First-principles data

We ran r²SCAN on CdMg2O4Zn (P-4m2) (+3% biaxial strain in the (001) plane, other dimensions held) and found that its average nearest-neighbor distance is 2.044 Å, its smallest first-neighbour distance of zinc is 2.027 Å and its longest Zn–neighbour distance in the first coordination sphere is 2.027 Å.
We ran HSE06 on AgCuFr2S4Ti (C222) and found that its theoretical density is 5.233 g/cm3, its average nearest-neighbor distance is 2.617 Å, its a-axis length is 6.147 Å, its b-axis lattice constant is 14.22 Å, its c-axis lattice parameter is 5.762 Å and its mean distance d_avg of the 3 nearest atoms from the S site is 2.417 Å.
When RhZnAl4 (I41/amd) is calculated with LDA, the formation energy per atom is -0.4 eV per atom.
When HgTi (Pmma) is calculated with r²SCAN+SOC, the magnetic moment per atom is 0.7 μ_B/atom.
We ran r²SCAN on AgEuFTe (P4/nmm) and found that its magnetic moment per atom is 1.8 μ_B/atom.
When CaCl2I2Rb2 (I4/mmm) is calculated with B3LYP, the theoretical band gap is 5.5 eV.
When SeV (P63/mmc) (-1% uniaxial strain along [0001]) is calculated with PBEsol+DMFT (remark: not the ground state), the max. long-lived d moment (PM state) is 2.940 Bohr magnetons and the largest instantaneous d-electron local moment is 3.093 Bohr magnetons.
We ran PBEsol on ClF5Sn2 (I4mm) and found that its electron effective mass m* is 0.48 mₑ.
When Au3BiTe4 (C2/m) is calculated with HISS, the density of states within about 0.2 eV of the Fermi energy is 0.170 states/eV per atom.
We ran HSE06 on CaZn3Al (I4mm) and found that its density of states within about 0.2 eV of the Fermi energy is 0.334 states/eV per atom.
We ran r²SCAN on Ti7NbC4 (R3m) and found that its formation energy per atom is -0.8 eV per atom.
When LuY4 (I4/m) is calculated with PBEsol, the bulk elastic modulus is 43 GPa.
When BaCrO6SrTa (F-43m) is calculated with TM (remark: not the ground state), the formation energy per atom is -2.9 eV per atom.
We ran r²SCAN on ScTa2Fe3 (P4/mmm) and found that its volume is 15 A^3/atom.
We ran PBEsol on Al2CaS4 (I422) (remark: without LO-TO splitting) and found that its top zone-centre optical mode is 507 1/cm.
When CaI4Tl2 (C2/m) is calculated with PBEsol, the volume is 40 A^3/atom.
We ran mBEEF on MoNi3Zn2 (P4/mmm) and found that its volume is 12 A^3/atom.
When O4ScV (P2/c) (at 3 GPa) is calculated with r²SCAN, the low-frequency dielectric constant is 33.
When N2O2Pt (R-3m) (+4.5% biaxial strain in the (0001) plane, other dimensions held) is calculated with MACE-MPA-0+D3(BJ) (machine-learned potential), the E_strained − E_unstrained is 38.95 meV atom⁻¹ and the ⟨σ_∥⟩ (tension positive) is 8.054 GPa.
We ran HISS on Cd2Si (Fm-3m) and found that its bulk elastic modulus is 64 GPa.
We ran r²SCAN on BBaNaO3 (C2/m) and found that its volume is 13 A^3/atom. When BBaNaO3 (C2/m) is measured, the volume is 13.51 Å³/atom (diffraction).
When ordered Sn0.25Si0.75 (R3m) is calculated with GW (G0W0 from HSE06), the theoretical band gap is 0.8 eV.
When Al2As3Ga (I-4m2) (+2.4% biaxial strain in the (110) plane) is calculated with GFN1-xTB (tight binding), the E_strained − E_unstrained is 6.043 meV atom⁻¹ and the ⟨σ_∥⟩ (tension positive) is 1.724 GPa.
We ran PBEsol on zincblende OZn (-1.6% biaxial strain in the (110) plane) and found that its E_strained − E_unstrained is 4.669 meV atom⁻¹ and its ⟨σ_∥⟩ (tension positive) is -3.275 GPa.